1. LaMgGa (P$\bar{6}$2m): r2SCAN atomic volume 25.6 Å³/atom [experiment: volume 25.56 Å³/atom (diffraction)]
2. BaAu$_{2}$ZnIn (I$\bar{4}$m2): r2SCAN 5d-projected local density of states at the Fermi level per eV per barium atom 0.67, 5d-projected local density of states at the Fermi level per eV per gold atom 0.075, 3d-projected local density of states at the Fermi level per eV per zinc atom 0.005, 5s-projected local density of states at the Fermi level per eV per indium atom 0.067, 5p-projected local density of states at the Fermi level per eV per indium atom 0.86